3C-SiC (No. 216) by PBE+D3(BJ) -> volume per atom 10.4 A^3/atom; vs lab value: volume = 10.35 Å³/atom (diffraction)
TaNb2CN2 (P3m1), +0.5% biaxial strain in the (0001) plane by GGA-PBE -> electronic DOS in a window of about ±0.2 eV centered on the Fermi energy 0.401 states/eV per atom
VTi2ZrN4 (No. 10) by PET-OMat-S (machine-learned potential) -> volume per atom 10.1 A^3/atom
ZrSe2 (P21/c) by LDA -> volume per atom 22.2 A^3/atom
Si2CO6 (No. 21) by PBEsol+D3 -> electron effective mass 0.62 mₑ
InAl5P2As4 (No. 25), +1.2% isotropic strain within the (010) plane by GFN1-xTB (tight binding) -> strain energy 2.277 meV atom⁻¹, average in-plane stress (tensile positive) 1.348 GPa
cubic BaSnO3 by r²SCAN -> a 4.135 Å, mass density 7.139 g/cm3, average nearest-neighbor distance 2.239 Å, shortest Sn nearest-neighbour distance 2.068 Å, maximum distance from Sn to its first-shell neighbors 2.068 Å; vs lab value: a = 4.11 Å (cubic), density = 7.24 g/cm³ (cubic, 298 K)
FeVO4 (No. 65) by PET-OMat-S (machine-learned potential) -> isotropic shear modulus μ (Hill approximation) 86.87 GPa, VRH Young's modulus 222.6 GPa
Zn2PbSn (No. 6), -2% isotropic strain within the (001) plane by MACE-MPA-0 (machine-learned potential) (remark: doubtful) -> strain energy 2.531 meV atom⁻¹, average in-plane stress (tensile positive) -0.916 GPa
NbTiMo2Te8 (No. 25) by r²SCAN (remark: doubtful: it includes the strain energy of another functional's geometry) -> E_form -0.42 eV atom⁻¹
TiSiO4 (No. 65) by GGA-PBE -> calculated smallest direct gap 1.145 eV
ordered In0.5Ga0.5As (No. 8) by GGA-PBE -> E_form -0.27 eV atom⁻¹
TiNb5CN5 (No. 99) by GGA-PBEsol -> mass density 7.902 g/cm3, average nearest-neighbor distance 2.156 Å, a 3.085 Å, lattice constant c 13.12 Å, average of the 6 shortest interatomic distances from the Ti site 2.159 Å
ordered MoSe0.5Te1.5 (No. 6), +2% isotropic strain within the (001) plane by r2SCAN+D3(BJ) -> a 6.369 Å, unit cell dimension b 3.505 Å, lattice constant c 13.33 Å, mass density 7.295 g/cm3, average nearest-neighbor distance 2.678 Å, shortest Mo nearest-neighbour distance 2.526 Å
ordered Ga0.75Al0.25N (No. 6), -3% isotropic strain within the (001) plane by SevenNet-l3i5 (machine-learned potential) -> strain energy 23.41 meV atom⁻¹, average in-plane stress (tensile positive) -11.23 GPa
ordered Si0.75Ge0.25O2 (No. 123) by GGA-PBE -> mass density 4.718 g/cm3, average nearest-neighbor distance 2.003 Å, a 3.283 Å, lattice constant c 9.303 Å, average of the 8 shortest interatomic distances from the Si site 2.001 Å